Computed values

As measured, Zr (P63/mmc) has a work function of 4.05 eV (photoelectric measurement).
Task: estimate the r²SCAN+rVV10 result for the (21-30) surface of α-Zr [P63/mmc].
Answer: work function 3.38 eV

Q: What does r²SCAN+U+rVV10 give for the (610) surface of CrO2 [Pnma]?
A: The work function is 6.48 eV.

Q: What does DFT (LDA) give for the (201) facet of tetragonal calcium tetraboride [P4/mbm, no. 127]?
A: The work function is 3.49 eV.

Q: What does DFT (r2SCAN) give for the (111) facet of orthorhombic Ba2CuSn3 [Fmmm, no. 69]?
A: The work function is 3.11 eV.